2H-PbI2 (space group P-3m1), +1.5% biaxial strain in the (0001) plane by rev-vdW-DF2 → V/N 43.0 Å^3/atom; vs expt.: unstrained PbI2 (P-3m1): volume = 41.79 Å³/atom (diffraction)
InSn (space group P63/mmc) by PBE+D3(BJ) → V/N 29.1 Å^3/atom
AlRhCo2 (space group Pmmm) by MACE-MPA-0 (machine-learned potential) → V/N 12.4 Å^3/atom
BaCuB2O5 (space group C2), +3% biaxial strain in the (001) plane by PET-OMat-S (machine-learned potential) → V/N 14.0 Å^3/atom; vs expt.: unstrained BaCuB2O5 (C2): volume = 13.04 Å³/atom (diffraction)
HfZrTiN3 (space group P3m1), ε_[11-20] = +1.6%, uniaxial by PBEsol → V/N 10.9 Å^3/atom
W3MoGeSi7 (space group I4mm), biaxial ε_∥ = +1.5%, (110) plane by PBE → V/N 14.2 Å^3/atom
PbBi2Te4 (space group I-4m2), under 6 GPa by GFN1-xTB (tight binding) → V/N 30.1 Å^3/atom
cadmium(II) telluride (space group P63/mmc) by MACE-MPA-0 (machine-learned potential) → V/N 29.1 Å^3/atom; vs expt.: CdTe (F-43m): volume = 34.01 Å³/atom (diffraction)
PbSi4Ge5 (space group I-4m2) by GFN1-xTB (tight binding) → V/N 24.7 Å^3/atom
Li6CS (space group P-6m2) by AM05 → V/N 12.2 Å^3/atom
elemental iron (space group I4/mmm), biaxial ε_∥ = +0.8%, (001) plane by MACE-MPA-0 (machine-learned potential) → V/N 10.4 Å^3/atom; vs expt.: unstrained Fe (Im-3m): volume = 11.76 Å³/atom (298 K, diffraction)
rock salt lithium bromide (space group Fm-3m) by PBE+D3(BJ) → V/N 19.5 Å^3/atom; vs expt.: volume = 20.81 Å³/atom (diffraction)
ordered Cd0.25Zn0.75 (space group Pmm2) by PBEsol (remark: doubtful: it relaxed to a cell whose proportions differ from the given one's by over 8%) → V/N 15.3 Å^3/atom
LiLaPbP2 (space group Pmmm), biaxial ε_∥ = -2.25%, (001) plane by PET-OMat-S (machine-learned potential) → V/N 21.6 Å^3/atom
PdAuCu2Sn2 (space group Cmcm) by PET-OMAD-S (machine-learned potential) → V/N 17.0 Å^3/atom
WCu (space group R-3m) by EAM (force field) → V/N 15.1 Å^3/atom
TaWC2 (space group R-3m) by PBE → V/N 10.7 Å^3/atom
BaSrZr2O6 (space group P4/mmm), under 1.5 GPa by PET-OMat-S (machine-learned potential) → V/N 14.7 Å^3/atom
tin(IV) oxide (space group P42/nmc) by SevenNet-0 (machine-learned potential) → V/N 12.0 Å^3/atom; vs expt.: SnO2 (P42/mnm): volume = 11.92 Å³/atom (diffraction)
FePtPdNi (space group R3m), biaxial ε_∥ = +2%, (10-10) plane by EAM (force field) → V/N 13.3 Å^3/atom
ordered Cd0.5Mg0.5O (space group P4/nmm) by r2SCAN+rVV10 → V/N 12.9 Å^3/atom
Cd3SSe2 (space group P3m1) by PBE → V/N 28.5 Å^3/atom
WC-type NbN (space group P-6m2) by r2SCAN → V/N 10.8 Å^3/atom; vs expt.: volume = 10.44 Å³/atom (diffraction)
α-quartz GeO2 (space group P3221), at 4.5 GPa by rigid-ion Morse (force field) → V/N 13.7 Å^3/atom; vs expt.: GeO2 (P3221) at ambient pressure: volume = 13.53 Å³/atom (diffraction)
Ga2AlP3 (space group P3m1), biaxial ε_∥ = +1.2%, (0001) plane by GFN1-xTB (tight binding) → V/N 22.5 Å^3/atom
CdZn2O3 (space group Imm2), +1.5% biaxial strain in the (100) plane by PBE+D4 → V/N 13.7 Å^3/atom
MoSTe (space group P-3m1), biaxial ε_∥ = -1.5%, (0001) plane by PBE+D3(BJ) → V/N 20.1 Å^3/atom
dyscrasite (Ag3Sb) (space group Pmm2), ε_[100] = -0.8%, uniaxial by SevenNet-l3i5 (machine-learned potential) (remark: doubtful: it relaxed to a cell whose proportions differ from the given one's by over 8%) → V/N 20.3 Å^3/atom; vs expt.: unstrained Ag3Sb (Pmm2): volume = 18.93 Å³/atom (diffraction)
SrAl2HfO6 (space group Imm2) by MACE-MPA-0+D3(BJ) (machine-learned potential) → V/N 10.4 Å^3/atom
zinc blende aluminium arsenide, under 2 GPa by PBEsol → V/N 22.3 Å^3/atom; vs expt.: AlAs (F-43m) at ambient pressure: volume = 22.67 Å³/atom (diffraction)
CaF2-type cobalt disilicide, biaxial ε_∥ = +2%, (001) plane by PET-OMat-S (machine-learned potential) → V/N 13.1 Å^3/atom; vs expt.: unstrained CoSi2 (Fm-3m): volume = 12.87 Å³/atom (diffraction)
Hf2TiN3 (space group Immm), biaxial ε_∥ = -1.5%, (010) plane by PET-MAD-S 1.6 (machine-learned potential) → V/N 10.7 Å^3/atom